First-principles data

strontium metasilicate (space group Pm-3m)
functional: HSE06 hybrid DFT
cell volume per atom: 9.7 Å^3/atom
lab value: SrSiO3 (C2/c): volume 14.92 Å³/atom (293 K, diffraction)